HfZrTiN3 (C2, no. 5) by DFT-PBEsol → volume 11 Å³/atom
ordered W0.5Mo0.5N (P-6m2, no. 187) by DFT-PBEsol → volume 10 Å³/atom
K2PdCl4 (P4/mmm, no. 123), +1.5% biaxial strain in the (001) plane by SCAN → volume 29 Å³/atom; vs experiment: unstrained K2PdCl4 (P4/mmm): volume = 28.77 Å³/atom (diffraction)
Mg2LaTaO6 (P4/mmm) by DFT-r2SCAN → volume 15 Å³/atom
L12 AgAu3 by EAM (force field) → volume 17 Å³/atom
CoNiGeSi (Pmn21, no. 31), -1.2% biaxial strain in the (001) plane by PET-OMat-S (machine-learned potential) → volume 13 Å³/atom
Mg2Cd2Zn3O7 (R3m, no. 160), -1.2% biaxial strain in the (0001) plane by BLYP+D3 → volume 14 Å³/atom
Ag2CuSn (Pmn21), at 8 GPa by CHGNet 0.3.0 (machine-learned potential) → volume 17 Å³/atom
Sc2AlGaN4 (P3m1) by DFT-PBEsol → volume 13 Å³/atom
In6Al2N7P (Cm) by PET-OMat-S (machine-learned potential) → volume 16 Å³/atom
NaNO3 (R3m, no. 160) by DFT-PBE → volume 13 Å³/atom; vs experiment: NaNO3 (R-3c): volume = 12.50 Å³/atom (diffraction)
Hf3Ti3N4O6 (Cm), +1.2% biaxial strain in the (001) plane by DFT-r2SCAN → volume 13 Å³/atom